First-principles data

We ran DFT-HSE06 on wurtzite SnC in P63mc and found that its theoretical band gap is 1.63 eV.
Experimentally, SrTiO3 (Pm-3m) has a band gap of 3.2 eV (298 K). We ran DFT (LDA) on cubic SrTiO3 in Pm-3m and found that its theoretical band gap is 1.73 eV.
We ran DFT-PBEsol on the (11-20) SnGe3 surface in P3m1, no. 156 (10.4 Å slab, dangling bonds saturated with H) and found that its theoretical band gap is 0.79 eV.
We ran DFT-PBEsol on the (100) surface of Ni3Fe in I4/mmm (5.3 Å film) and found that its theoretical band gap is 0.00 eV.
When bulk Y2O3 (Ia-3) is measured, the band gap is 5.6 eV (approximate value). When the (0001) yttrium sesquioxide surface in R-3c, no. 167 (10.0 Å thick film) is calculated with PBE0@PBE, the theoretical band gap is 4.52 eV.
As measured, bulk ZnTe (F-43m) has a band gap of 2.26 eV. When the (10-10) zinc telluride surface in P63mc, no. 186 (11.1 Å thick film) is calculated with HSE06@PBE, the theoretical band gap is 2.17 eV.
When Li12Cl9IBr2 in C2/m is calculated with DFT-PBE, the theoretical band gap is 4.45 eV.
We ran optB88-vdW on a (10-10)-oriented film of Al5GaN6 (thickness ≈ 9 Å, indexed as {11-20} in the underlying hexagonal cell, B substituted for the outermost Al) and found that its theoretical band gap is 3.35 eV.
We ran DFT-r2SCAN on the (100) surface of NbWSi4 in Cmmm (9.1 Å film) and found that its theoretical band gap is 0.00 eV.
When Hf3SSe5 in Cm, no. 8 is calculated with PBE+D3(BJ), the theoretical band gap is 0.36 eV.
Experimentally, WS2 (P63/mmc) has an optical gap of 2.01 eV (nanostructure, 1 layer, photoluminescence). When a two-dimensional crystal of tungstenite (tungsten(IV) sulfide) in P63/mmc, no. 194 (2 layers thick) is calculated with LDA (VWN), the theoretical band gap is 1.38 eV.
When a (11-20)-oriented film of Ge3C (~7 Å thick, outermost Ge replaced by Sn) is calculated with HSE06+D3(BJ) (remark: doubtful: the step to a band edge, which was taken from another method's bands, may not hold here), the theoretical band gap is 0.31 eV.
We ran HSE06@PBE on AlGaHfMoO8 in Cm, no. 8 and found that its theoretical band gap is 3.50 eV.
We ran HSE06@PBE on CsRbTl2Cl6 in F-43m, no. 216 and found that its theoretical band gap is 1.57 eV.
When GeTiO3 in P4mm, no. 99 is calculated with GW (G₀W₀@PBE), the theoretical band gap is 2.70 eV.
As measured, bulk As2Se3 (P21/c) has a band gap of 1.85 eV. When a two-dimensional crystal of diarsenic triselenide in P21/c, no. 14 (1L) is calculated with HSE06@PBE, the theoretical band gap is 2.19 eV.
When a sheet of Ti3SnS8 in P-3m1 (2 layers) is calculated with r2SCAN+rVV10 (remark: doubtful: so small a gap may close between the k-points), the theoretical band gap is 0.02 eV.
Experiment gives In2O3 (R-3c) an optical gap of 3.7 eV (corundum (α)). When rh-diindium trioxide is calculated with DFT-HSE06, the theoretical band gap is 2.77 eV.
Experimentally, WSSe (P3m1) has an optical gap of 1.84 eV (film, 1 layer, photoluminescence band centre). We ran PBE0@PBE on a sheet of WSSe in P-3m1 (5 layers) and found that its theoretical band gap is 1.89 eV.
We ran HSE06@PBE on the (11-20) GaBNP surface in R3m, no. 160 (8.0 Å thick film) and found that its theoretical band gap is 1.70 eV.
As measured, ZrO2 (P42/nmc) has a band gap of 5.8 eV (tetragonal). When t-zirconium(IV) oxide is calculated with HSE06@PBE, the theoretical band gap is 6.12 eV.
In the lab, bulk TiO2 (rutile, P42/mnm) shows a band gap of 3.05 eV (crystalline). When the (100) rutile titanium(IV) oxide surface (9.3 Å thick film) is calculated with DFT (LDA), the theoretical band gap is 2.32 eV.
In experiments on Si0.5Ge0.5 (alloy, amorphous), the optical gap is 1.43 eV (film, hydrogenated a-Si,Ge:H, about 50 at.% Ge, magnetron sputtered, Tauc plot). When the (11-20) SiGe surface in R-3m, no. 166 (3.9 Å slab, dangling bonds saturated with H) is calculated with DFT-PBE, the theoretical band gap is 2.19 eV.
When a (110)-oriented film of nickel monoaluminide (~12 Å thick, outermost Al replaced by Fe) is calculated with revPBE, the theoretical band gap is 0.00 eV.